First-principles data

At the r2SCAN level, orthorhombic VPO5 [Pmmn, #59] (without spin polarization) shows a cell volume per atom of 12.4 A^3/atom. Measurements on VPO5 (Pnma) find a volume of 11.87 Å³/atom (diffraction).
At the r2SCAN level, hexagonal Mg3FeInN4 [P63mc, #186] shows a formation energy per atom of -0.52 eV atom⁻¹.
At the r2SCAN, quasi-harmonic to first order level, tetragonal La2Er2Mg2InAl [P-4m2, #115] shows an average linear CTE at 300 K (r2SCAN) of 12.6 ppm/K, a mean α_L (r²SCAN, 300–1000 K) of 13.2 ppm/K, a mode-averaged Grüneisen parameter at 300 K calculated with the r²SCAN functional of 1.26 and a r2SCAN thermal pressure coefficient at 300 K of 1.86 MPa/K.
According to r2SCAN+DMFT at 600 K with J = 0.2 eV and a fixed double counting, hexagonal VSi2N4 [P63/mmc, #194] (j: 0.2, double counting: fixed, bands: r2scan, kelvin: 600) has a relative DMFT spectral weight of the magnetic ions at the poorer gap edge (taken as 0 for no gap or a gap set by a wide band) of 0.00 %.
According to r2SCAN, tetragonal Y2IrO5 [P-4m2, #115] has a mass density of 7.27 g cm⁻³, a decomposition energy ΔE_d (compound minus competing phases) of 76 meV atom⁻¹ and an atomisation energy per atom of 6.41 eV atom⁻¹.
At the r2SCAN level, rhombohedral AlMo3O6 [R32, #155] shows a mass density of 6.43 g cm⁻³, a decomposition energy ΔE_d (compound minus competing phases) of 120 meV atom⁻¹ and an atomisation energy per atom of 5.88 eV atom⁻¹.
At the r2SCAN level, layered perovskite Sr2RuO4 [I4/mmm, #139] shows a formation energy per atom of -2.35 eV atom⁻¹.
According to r2SCAN+rVV10, hexagonal NbNiAs2 [P63/mmc, #194] (without spin polarization) has a mass density of 8.00 g cm⁻³, an atomisation energy per atom of 5.02 eV atom⁻¹ and a total density of states (TDOS) at E_F of 0.422 per eV per atom.